{"compound": "tetragonal SnTi2BaO6", "space_group": "P4/mmm, #123", "method": "MACE-MPA-0 (machine-learned potential)", "formation energy from the elements [eV per atom]": -2.78}
{"compound": "Pd3Au3Al2", "space_group": "R-3m", "method": "MACE-MPA-0 (machine-learned potential)", "VRH shear modulus G [GPa]": 12.30, "Hill Young's modulus EH [GPa]": 35.50, "elastic stiffness constant C11 [GPa]": 172.6, "elastic stiffness constant C12 [GPa]": 140.0, "elastic stiffness constant C13 [GPa]": 79.09, "elastic stiffness constant C33 [GPa]": 96.96}
{"compound": "hexagonal ScRbO2", "space_group": "P63/mmc, #194", "system": "-3% isotropic strain within the (0001) plane", "lab value": "unstrained ScRbO2 (β, P63/mmc): a = 3.25, c = 12.79 Å (X-ray diffraction)", "method": "DFT-PBE", "unit cell dimension a [Å]": 3.187, "lattice parameter c [Å]": 13.01, "density [g cm⁻³]": 4.714, "mean NN distance [Å]": 2.318, "minimum distance from O to its nearest neighbors [Å]": 2.149, "longest O–neighbour distance in the first coordination sphere [Å]": 2.149}
{"compound": "hexagonal GaInS3", "space_group": "P63/mmc, #194", "method": "DFT-PBEsol", "atomic volume [Å³/atom]": 21.1}
{"compound": "zincblende SiGe", "space_group": "F-43m, #216", "method": "SCAN", "remark": "doubtful: it includes the strain energy of another functional's geometry", "formation energy from the elements [eV per atom]": 0.03}
{"compound": "rhombohedral Ga2YLaO6", "space_group": "R32, #155", "system": "-1% strain applied along the [0001] axis", "method": "DFT-PBEsol", "strain energy Es [meV atom⁻¹]": 0.968, "uniaxial stress σ (positive in tension) [GPa]": -2.535}
{"compound": "orthorhombic Zr2SrBaO6", "space_group": "Pmm2, #25", "system": "-3% strain applied along the [001] axis", "method": "PBEsol0", "calculated bandgap energy [eV]": 5.42}
{"compound": "trigonal Mo2Se3Te", "space_group": "P-3m1, #164", "method": "DFT (LDA)", "atomic volume [Å³/atom]": 20.9}
{"compound": "tetragonal CuSn2Cd3O6", "space_group": "P4mm, #99", "method": "rVV10", "calculated bandgap energy [eV]": 0.00}
{"compound": "monoclinic InScN2", "space_group": "C2/m, #12", "system": "-1.6% isotropic strain within the (001) plane", "method": "PET-OMAD-S (machine-learned potential)", "strain energy Es [meV atom⁻¹]": 7.541, "mean biaxial stress (tension positive) [GPa]": -6.477}
{"compound": "TlHg3O2", "space_group": "Pmma", "method": "r2SCAN+rVV10", "mean density of states in a window of roughly ±0.4 eV centred on EF [states/eV per atom]": 0.220}
{"compound": "tetragonal TiHf3O8", "space_group": "P-4m2, #115", "method": "MACE-MPA-0 (machine-learned potential)", "formation energy from the elements [eV per atom]": -3.50}
{"compound": "orthorhombic tridymite (silicon dioxide)", "space_group": "C2221, #20", "system": "+0.5% strain applied along the [100] axis", "lab value": "unstrained SiO2 (C2221): volume = 15.08 Å³/atom (diffraction)", "method": "non-SCC DFTB (tight binding)", "atomic volume [Å³/atom]": 14.0}
{"compound": "orthorhombic NiPtFeMn", "space_group": "Pmmm, #47", "system": "+0.8% strain applied along the [100] axis", "method": "DFT-PBE", "longest Mn–neighbour distance in the first coordination sphere [Å]": 2.667, "mean lateral strain ε_lat [%]": -0.369}
{"compound": "C15 Cr2Nb", "space_group": "Fd-3m, #227", "system": "+1% isotropic strain within the (111) plane", "method": "PET-OMat-S (machine-learned potential)", "strain energy Es [meV atom⁻¹]": 2.256, "mean biaxial stress (tension positive) [GPa]": 2.577}
{"compound": "tetragonal Li4PH", "space_group": "I41/a, #88", "method": "r2SCAN+D4", "lowest Γ-point phonon frequency excluding acoustic modes (imaginary reported as negative) [cm-1]": 114.3, "relative permittivity εr (electronic contribution, averaged over directions)": 5.585, "long-wavelength index of refraction (isotropic average)": 2.363}
{"compound": "antimony(III) telluride (Sb2Te3)", "system": "2D sheet", "method": "PW91", "calculated minimum direct band gap [eV]": 0.805}
{"compound": "AuAg2Cu2In7", "space_group": "P2", "method": "PET-OMAD-S (machine-learned potential)", "formation energy from the elements [eV per atom]": -0.02}
{"compound": "Pt10In2CSe", "space_group": "Pmmm", "method": "LDA (VWN)", "mean density of states in a window of roughly ±0.4 eV centred on EF [states/eV per atom]": 0.408}
{"compound": "NiAs-type PtSb", "space_group": "P63/mmc, #194", "system": "starting from the P63/mmc structure", "lab value": "a = 4.132, c = 5.483 Å", "method": "DFT-r2SCAN", "unit cell dimension a [Å]": 4.182, "lattice parameter c [Å]": 5.518, "density [g cm⁻³]": 12.59, "mean NN distance [Å]": 2.770, "shortest Pt–X distance (X any atom) [Å]": 2.759}
{"compound": "HP3-silicon disulfide", "system": "-4.5% axial strain along [100] at fixed cross-section", "method": "SevenNet-l3i5 (machine-learned potential)", "lowest Γ-point phonon frequency excluding acoustic modes (imaginary reported as negative) [cm-1]": 104.0}
{"compound": "orthorhombic TaPb2YO6", "space_group": "Amm2, #38", "method": "PBE0", "calculated minimum direct band gap [eV]": 4.894}
{"compound": "InGa3Al2P6", "space_group": "P3m1", "system": "on the lattice of InGa3Al2As6", "method": "DFT-r2SCAN", "calculated minimum direct band gap [eV]": 1.122}
{"compound": "rhombohedral magnesium tin nitride (MgSnN2)", "space_group": "R3m, #160", "method": "DFT-PBEsol", "remark": "without LO-TO splitting", "top zone-centre optical mode [cm-1]": 663}